At the DFT (PBE) level, CrMnP (P-62m) shows a net spin moment of 0.85 μB/atom. According to r²SCAN+rVV10, CsNaNi2F6 (Amm2) has a heat of formation of -2.56 eV atom⁻¹. According to PBE0, lutetium disilicate (C2/m) has a computed band-gap energy of 7.25 eV. In the lab, it shows an optical gap of 7.15 eV (10 K, exciton peak in synchrotron VUV luminescence excitation). According to r2SCAN meta-GGA, TlPaF6 (P42/m) has a heat of formation of -3.58 eV atom⁻¹.